Computed values

W2TeO9 (P4/mmm), +1% biaxial strain in the (001) plane / PET-OMAD-S (machine-learned potential) / strain energy 4.776 meV atom⁻¹ / half-trace of the in-plane stress tensor (compression negative) 5.272 GPa
Au2ZnSnS4 (I-42m) / PBE / calculated E_gap 0.00 eV
Sn2NBr, 2D sheet, in-plane uniaxial ε = +0.8%, ⊥ shortest lattice translation / HSE06@PBE / calculated smallest direct gap 1.206 eV
MgCdTe2 (No. 122) / PET-OMAD-S (machine-learned potential) / formation energy from the elements -0.60 eV/atom
ZrSi (Cmcm) / LDA / mean density of states in a window of roughly ±0.4 eV centred on E_F 0.455 states/eV per atom
ZrW3TiC5 (R3m) / rSCAN / mean density of states in a window of roughly ±0.2 eV centred on E_F 0.415 states/eV per atom
MgScSe2I (No. 119), under +2.25% shear between [001] and [100] / LDA / calculated E_gap 1.49 eV
Pb5HgS6 (P-6m2) / PBE (remark: doubtful: the gap is so narrow that the bands may be inverted) / average electron effective mass 0.31 m0
Na2YTe2F (No. 65) / PW91 / average electron effective mass 0.36 m0
B2 CoAl, (110) plane strained biaxially by -0.5% / PBE / frequency of the lowest Γ-point optical mode (negative values denote imaginary frequencies) 325.4 cm⁻¹
WMoSTe3 (No. 156), +2% strain applied along the [11-20] axis / rev-vdW-DF2 / lattice constant a 3.442 angstrom / c-axis length 13.62 angstrom / crystal density 8.160 g/cc / mean nearest-neighbour distance 2.629 angstrom / minimum distance from S to its nearest neighbors 2.457 angstrom / longest center-to-vertex distance in the S coordination polyhedron 2.474 angstrom
Ba2TiO4 (No. 139) / PET-MAD-S 1.6 (machine-learned potential) / elastic constant C44 48.39 GPa
Ge2Si3C5 (P3m1), -3% biaxial strain in the (0001) plane / PET-OMat-S (machine-learned potential) / strain energy 34.22 meV atom⁻¹ / half-trace of the in-plane stress tensor (compression negative) -17.52 GPa
Si (Pm-3m), started as R-3m / LAK / mean density of states in a window of roughly ±0.4 eV centred on E_F 0.418 states/eV per atom
GaSe, 2D sheet / LDA (remark: without LO-TO splitting) / highest-frequency Γ mode without LO–TO splitting 313 cm⁻¹
Ge4SSe3 (No. 6) / rVV10 / average volume per atom 24.4 Å³ per atom
rhombohedral KNbO3 / PBEsol / calculated E_gap 2.13 eV
Ba2AlTaO6 (No. 225), initial structure: R-3 / r²SCAN+D3(BJ) / calculated E_gap 4.15 eV
IrNiGeSi (No. 26), ε = +3.6% along [001], all other strain components zero / r2SCAN (remark: doubtful) / strain energy 18.17 meV atom⁻¹
LiScAs2O7 (No. 5), -2.4% strain applied along the [100] axis / PET-OMAD-S (machine-learned potential) / strain energy 2.153 meV atom⁻¹ / σ_uniaxial (tensile > 0) -2.254 GPa
CsK2Fe2O4 (Cmcm) / PBE+U / formation energy from the elements -1.57 eV/atom
PtSi (No. 221) / LDA / average volume per atom 14.0 Å³ per atom; vs expt.: PtSi (Pnma): volume = 14.95 Å³/atom (diffraction)
Mn (No. 229) / r2SCAN (remark: not the ground state) / average volume per atom 10.8 Å³ per atom; vs expt.: Mn (I-43m): volume = 12.21 Å³/atom (298 K, diffraction)
Pt6AgZn (P4/mmm) / PET-OMAD-S (machine-learned potential) / average volume per atom 14.9 Å³ per atom